Cu₃Ag₃O₂ in P1 | optB88-vdW | volume 13.4 Å³/atom
FrKTiCl6 in F-43m | r²SCAN | volume 29.6 Å³/atom
hcp Al in P63/mmc, -1.6% uniaxial strain along [0001] | HSE | volume 16.3 Å³/atom; vs lab value: unstrained Al (Fm-3m): volume 16.60 Å³/atom (diffraction)
MgIrRhAl in F4̄3m | r²SCAN | volume 13.8 Å³/atom